crystal & symmetry & case & measured & theory & result \\
\hline
Cd2SeTe & R3m & - & - & GGA-PBEsol & softest optical mode frequency at q = 0 (negative if unstable) 30.58 cm-1 \\
In$_{2}$Ga$_{2}$AlN$_{5}$ & Imm2, No. 44 & - & - & MACE-MPA-0 (machine-learned potential) & softest optical mode frequency at q = 0 (negative if unstable) 86.05 cm-1 \\
Hf$_{5}$SiN$_{8}$ & F-43m, No. 216 & - & - & SevenNet-0+D3(BJ) (machine-learned potential) & softest optical mode frequency at q = 0 (negative if unstable) 68.32 cm-1 \\
GaAlAs$_{2}$ & P3m1, No. 156 & - & - & GGA-PBEsol & softest optical mode frequency at q = 0 (negative if unstable) 61.38 cm-1 \\
chalcopyrite magnesium silicon nitride & - & +1.5% biaxial strain parallel to (001) & - & GGA-PBE & softest optical mode frequency at q = 0 (negative if unstable) 273.8 cm-1; relative permittivity ε$_{r}$ (electronic contribution, averaged over directions) 4.481 \\
Ni$_{2}$Cu$_{3}$Al$_{3}$ & C2/m, No. 12 & - & - & PET-OMat-S (machine-learned potential) & softest optical mode frequency at q = 0 (negative if unstable) 68.57 cm-1 \\
LaLuAl$_{2}$O$_{6}$ & I-42m, No. 121 & under 6 GPa pressure & - & SevenNet-0 (machine-learned potential) & softest optical mode frequency at q = 0 (negative if unstable) -131.6 cm-1 \\
Ca$_{2}$ZrVO$_{6}$ & P4/mmm, No. 123 & - & - & PET-OMat-S (machine-learned potential) & softest optical mode frequency at q = 0 (negative if unstable) -190.0 cm-1 \\
zinc silicon nitride & P3m1, No. 156 & +1.5% biaxial strain parallel to (0001) & - & GGA-PBE & softest optical mode frequency at q = 0 (negative if unstable) 166.0 cm-1 \\
NiMo$_{2}$ & Fm-3m, No. 225 & - & - & PET-OMat-S (machine-learned potential) & softest optical mode frequency at q = 0 (negative if unstable) 161.9 cm-1 \\
RbYS$_{2}$ & R-3m, No. 166 & - & - & GGA-PBEsol & softest optical mode frequency at q = 0 (negative if unstable) 77.97 cm-1; relative permittivity ε$_{r}$ (electronic contribution, averaged over directions) 5.019; n$_{∞}$ (orientational average) 2.240; double refraction (n$_{e}$ − n$_{o}$) -0.247 \\
InGaAlSb3 & P3m1 & - & - & GGA-PBE & softest optical mode frequency at q = 0 (negative if unstable) 37.62 cm-1 \\
Mn6TeSe5 & R32 & - & - & MACE-MPA-0 (machine-learned potential) & softest optical mode frequency at q = 0 (negative if unstable) 66.30 cm-1 \\
Pb$_{2}$GeSn & R3m, No. 160 & - & - & GGA-PBE & softest optical mode frequency at q = 0 (negative if unstable) 24.78 cm-1 \\
cristobalite-type boron arsenate & I-4, No. 82 & - & - & GGA-PBE & softest optical mode frequency at q = 0 (negative if unstable) 199.9 cm-1 \\
TaCrN$_{2}$ & P3m1, No. 156 & - & - & PET-OMat-S (machine-learned potential) & softest optical mode frequency at q = 0 (negative if unstable) 114.4 cm-1 \\
InGaAsBi & R3m, No. 160 & - & - & PET-OMAD-S (machine-learned potential) & softest optical mode frequency at q = 0 (negative if unstable) 32.79 cm-1 \\
BiVO4 & Cmmm & - & - & PET-MAD-S 1.6 (machine-learned potential) & softest optical mode frequency at q = 0 (negative if unstable) -433.2 cm-1 \\
PtCoSi & F-43m, No. 216 & - & - & MACE-MPA-0 (machine-learned potential) & softest optical mode frequency at q = 0 (negative if unstable) 174.5 cm-1 \\
HfSeO & - & free-standing 2D crystal, ε$_{biax}$ = +1% in plane & - & CHGNet 0.3.0+D3(BJ) (machine-learned potential) & softest optical mode frequency at q = 0 (negative if unstable) 111.2 cm-1 \\
MoSiC$_{2}$ & P6$_{3}$mc, No. 186 & +2% equibiaxial strain in (0001), other strain components zero & - & GGA-PBE & softest optical mode frequency at q = 0 (negative if unstable) 82.52 cm-1 \\
quartz-type germanium oxide & - & - & refractive index = 1.735 (quartz), size of the birefringence = 0.04 (hexagonal); GeO2 (P42/mnm): electronic permittivity = 4.4 (along c) & GGA-PBE & softest optical mode frequency at q = 0 (negative if unstable) 110.5 cm-1; relative permittivity ε$_{r}$ (electronic contribution, averaged over directions) 3.125; n$_{∞}$ (orientational average) 1.768; double refraction (n$_{e}$ − n$_{o}$) 0.031 \\
AlGa$_{2}$N$_{3}$ & Cmc2$_{1}$, No. 36 & uniaxial ε_[010] = +3.6%, ε$_{⊥}$ = 0 & - & GGA-PBEsol & softest optical mode frequency at q = 0 (negative if unstable) 151.2 cm-1; relative permittivity ε$_{r}$ (electronic contribution, averaged over directions) 5.484; n$_{∞}$ (orientational average) 2.342 \\
zincblende aluminium phosphide & - & -0.8% biaxial strain parallel to (001) & - & PBEsol+D3(BJ) & softest optical mode frequency at q = 0 (negative if unstable) 449.4 cm-1 \\
yttrium orthoniobate & Cmmm, No. 65 & under 4.5 GPa pressure & - & MACE-MPA-0 (machine-learned potential) & softest optical mode frequency at q = 0 (negative if unstable) -182.0 cm-1 \\
hafnium zirconate & P-4m2, No. 115 & +2% biaxial strain parallel to (001) & - & SevenNet-0+D3(BJ) (machine-learned potential) & softest optical mode frequency at q = 0 (negative if unstable) -31.55 cm-1 \\
CdZnTe2 & P3m1 & at 3 GPa & - & PET-OMat-S+D3(BJ) (machine-learned potential) & softest optical mode frequency at q = 0 (negative if unstable) 19.91 cm-1 \\
Sc$_{2}$PbSnO$_{6}$ & P4/mmm, No. 123 & - & - & SevenNet-0 (machine-learned potential) & softest optical mode frequency at q = 0 (negative if unstable) -225.6 cm-1 \\
RuFeSi$_{4}$ & P4/mmm, No. 123 & - & - & PET-OMat-S (machine-learned potential) & softest optical mode frequency at q = 0 (negative if unstable) 157.6 cm-1 \\
InBN$_{2}$ & R3m, No. 160 & - & - & PET-OMat-S (machine-learned potential) & softest optical mode frequency at q = 0 (negative if unstable) 159.5 cm-1 \\
Ti$_{2}$TaVSi$_{4}$ & Pmmm, No. 47 & - & - & PET-OMat-S (machine-learned potential) & softest optical mode frequency at q = 0 (negative if unstable) -36.80 cm-1 \\
AgCuI$_{2}$ & P3m1, No. 156 & - & - & SevenNet-l3i5+D3(BJ) (machine-learned potential) & softest optical mode frequency at q = 0 (negative if unstable) 22.13 cm-1 \\